Calculated properties

K<sub>2</sub>TaNbO<sub>6</sub> (space group Pmm2, No. 25), superlattice period 1 + 1
functional: HSE06@PBE
calculated E<sub>gap</sub>: 3.94 eV
experiment: KTa0.5Nb0.5O3 (alloy): band gap = 3.6 eV

4H-Ag (space group P6<sub>3</sub>/mmc, No. 194)
functional: PBEsol
mean atomic volume: 16.7 Å³/atom
experiment: volume = 18.04 Å³/atom (diffraction)

GaSe, nanosheet, bilayer, 180° twist, Se on top of Ga
functional: PBEsol+D3(BJ)
EA: 3.83 eV

Sb<sub>2</sub>Se<sub>2</sub>Te, nanosheet
functional: PBE+D3(BJ)
remark: doubtful
valence band maximum below the vacuum level: 4.91 eV

ZrTiCl<sub>8</sub> (space group P2, No. 3), superlattice period 1 + 1
functional: vdW-DF-cx
remark: doubtful
m<sub>h</sub>* (harmonic average over directions): 1.878 m_0

Li<sub>2</sub>HfV (space group Pmmm, No. 47)
functional: PET-OMAD-S (machine-learned potential)
VRH shear modulus G: 21.06 GPa
Young's modulus E in the Hill approximation: 56.31 GPa
highest Gamma-point phonon wavenumber of the calculated cell: 448.2 1/cm

MoWAl<sub>2</sub>N<sub>4</sub> (space group P3m1, No. 156), superlattice period 1 + 1
functional: PBEsol
N(E) within ~0.4 eV of E<sub>F</sub>: 0.582 states/eV per atom

Ni<sub>4</sub>PtGeSi<sub>2</sub> (space group Pmm2, No. 25), superlattice period 1 + 1
functional: PBE
average bond length from Pt to its 10 closest atoms: 2.650 angstrom

LaYSc2O6 (space group P-6m2), 2 + 2 superlattice
functional: MACE-MPA-0 (machine-learned potential)
E<sub>f</sub>: -3.65 eV/atom

MoSeTe, nanosheet, bilayer, 180° twist, Te on top of Se
functional: HSE06
remark: doubtful
valence band maximum below the vacuum level: 5.86 eV

MoSe2, sheet, two layers, turned 180°, Se over a hollow
functional: LDA
EA: 3.95 eV

In<sub>2</sub>Te<sub>3</sub>, nanosheet
functional: PBE+D3(BJ)
a-axis lattice constant: 4.208 angstrom
mean nearest-neighbour (NN) spacing: 2.931 angstrom
thickness between the outermost atoms: 7.062 angstrom

Pb2Sn2SeSTe2 (space group Pm), 2 + 2 superlattice
functional: PBE
remark: doubtful: the cells may differ in a second way, such as a distortion that only some of them made, so their differences needn't come from the stated change
mean nearest-neighbour (NN) spacing: 2.968 angstrom
conventional unit cell angle β: 90.86 deg
average bond length from S to its 6 closest atoms: 3.043 angstrom
average bond length from Se to its 6 closest atoms: 3.082 angstrom

CsLaHf<sub>2</sub>O<sub>6</sub> (space group Amm2, No. 38)
functional: r2SCAN
mean atomic volume: 14.4 Å³/atom

Al<sub>2</sub>PbGeI<sub>2</sub>, nanosheet, bilayer, parallel stacking, I over Pb
functional: LDA
calculated E<sub>gap</sub>: 0.00 eV

TiSnO<sub>4</sub> (space group Cmmm, No. 65), superlattice period 1 + 1
functional: RPBE
VRH shear modulus G: 92.97 GPa
Young's modulus E in the Hill approximation: 236.7 GPa
Poisson's ratio (Voigt–Reuss–Hill average): 0.273
v<sub>L</sub> (polycrystal): 7.457 km/s
v<sub>t</sub> (polycrystal): 4.169 km/s
Debye temperature (elastic): 604.7 K

Zn<sub>3</sub>Cd<sub>3</sub>S<sub>2</sub>Se<sub>2</sub>Te<sub>2</sub> (space group Pm, No. 6), superlattice period 1 + 1
functional: Stillinger-Weber (force field)
mean atomic volume: 26.0 Å³/atom

InGaS<sub>2</sub>, nanosheet, bilayer, parallel stacking, S over In
functional: PBE+D3(BJ)
remark: doubtful
valence band maximum below the vacuum level: 6.35 eV

CrFe (space group Pm-3m, No. 221), superlattice period 1 + 1
functional: r2SCAN
remark: doubtful
magnetic moment: 0.96 Bohr magnetons per atom
experiment: Fe0.5Cr0.5 (alloy, Im-3m): saturation moment per atom = 0.93 μB (saturation magnetisation at 0 K)

Cd2Sn2SSe2Te (space group Pmm2), 4 + 4 superlattice
functional: r2SCAN
N(E) within ~0.4 eV of E<sub>F</sub>: 0.101 states/eV per atom

InGa<sub>2</sub>AlAs<sub>2</sub>P<sub>2</sub> (space group Pm, No. 6), superlattice period 1 + 1
functional: PBEsol+D3(BJ)
m<sub>h</sub>* (harmonic average over directions): 0.170 m_0

L12 Fe<sub>3</sub>Pt (space group Pm-3m, No. 221)
functional: rSCAN
magnetic moment: 2.26 Bohr magnetons per atom
experiment: saturation moment per atom = 2.24 μB (Cu3Au type, 0 K, ordered state)

In2GaSe4, sheet, two layers, turned 180°, Se over Se
functional: PBE+D3(BJ)
remark: doubtful
electron work function: 4.12 eV

La3Lu (space group Imm2)
functional: MACE-MPA-0 (machine-learned potential)
bulk elastic modulus: 32 GPa